1. Y4Hf3Zr3O18 (Cm), at 5 GPa: DFT-PBEsol electron effective mass m* 0.87 mₑ
2. Mg2GeO4 (Fd-3m), at 5 GPa: DFT-HSE06 volume per atom 9.7 Å^3/atom [measured: Mg2GeO4 (Fd-3m) at ambient pressure: volume = 10.01 Å³/atom (diffraction)]
3. NiSe2 (R-3m): DFT (LDA) computed bandgap 0.00 eV
4. Bi2MgN (P6_3/mmc): SevenNet-0 (machine-learned potential) stiffness matrix element C44 14.26 GPa, ν_VRH 0.361, v_L (polycrystal) 3.055 km s⁻¹, speed of sound (shear waves, polycrystal) 1.426 km s⁻¹, elastic Debye temperature θ_D 172.0 K
5. rhombohedral Se (R-3), at 4.5 GPa: rSCAN (remark: doubtful) electron effective mass m* 0.39 mₑ
6. ScGa2B3N6 (P-62m), cell parameters taken from Ga2AlB3N6: HSE06+D3 ⟨d_NN⟩ 1.658 angstrom, mean Sc-site bond distance (CN = 3) 1.764 angstrom
7. RbSiO (I4/mmm): DFT (LDA) enthalpy of formation -1.08 eV/atom
8. NiFe7 (Pmmm): DFT-r2SCAN incompressibility 181 GPa
9. Pd2AsTe3 (P-3m1): DFT-PBEsol (remark: without LO-TO splitting) ω_max(Γ) 201 cm-1
10. In4NiK (Pmma): DFT-PBE largest local magnetic moment (spin contribution) 0.000 Bohr magnetons
11. Ta7ZrC4 (Pm): v2-sregTM electronic density of states near the Fermi level (within about 0.4 eV) 0.462 states/eV per atom
12. ordered In0.25Ga0.75P0.5Sb0.5 (I-4m2): PET-OMat-S (machine-learned potential) volume per atom 26.8 Å^3/atom